Simulation summary

Compound & Space group & Theory & Emission linewidth of Eu²⁺ at T = 300 K [meV] \\
\hline
Ca$_2$Lu$_2$O$_5$ & R$\bar{3}$m & a calculation of Eu²⁺'s light (r²SCAN+U ΔSCF and a learned potential's force constants) & 356 \\